DFT results

| Compound | Symmetry | measured | Theory | Remark | Result |
|---|---|---|---|---|---|
| DyCu₃S₃ | R-3 | - | r2SCAN | - | volume 17 Å³ per atom |
| BaVS3 | Cmc21 | volume 21.73 Å³/atom (diffraction) | r²SCAN+rVV10 | - | volume 22 Å³ per atom |
| FeHfF₆ | P-1 | - | r²SCAN+U | - | volume 15 Å³ per atom |
| PrPdPtB | P3212 | - | PBE | - | bulk modulus 126 GPa |
| BaYMn₂O₆ | Pmma | - | PBE | - | energy of formation -2.4 eV per atom |
| Zn₂GeSe₄ | I-4 | - | HSEsol | - | net moment 0.0 μB per atom |
| Tl₉CeTe₆ | I4/m | - | r2SCAN | - | net moment 0.1 μB per atom |
| Y2AuIn | Fm-3m | - | PBE | - | volume 25 Å³ per atom |
| Mn₂FeWO₆ | P1 | - | r²SCAN+U | - | theoretical band gap 1.8 eV |
| Nb₄ReN₃H₂ | P-6m2 | - | r2SCAN | - | density 9.90 g/cm³; energy above competing phases 71 meV/atom; cohesive energy 6.04 eV/atom; states at Fermi level 0.28 per eV per atom |
| TiCl3 | C2/m | - | r²SCAN+U+rVV10 | the magnetic order is undecided | largest atomic moment 0.85 μB; magnetisation 0.12 T; lead of parallel spins over the best other order 0.0 meV per magnetic atom |
| Mg₂MnWO₆ | Pc | - | r²SCAN+U | - | energy of formation -2.5 eV per atom |
| Na2FeO4 | Cmcm | - | r2SCAN | - | energy above competing phases -6 meV/atom |
| K₂AgVSe₄ | Fddd | volume 28.67 Å³/atom (diffraction) | PBE | - | volume 30 Å³ per atom |
| K₂CaMnCl₆ | R-3 | - | r²SCAN+U | the magnetic order is undecided | net moment 0.5 μB per atom |
| CaCdSi₂O₆ | C2/c | - | r2SCAN | - | volume 12 Å³ per atom |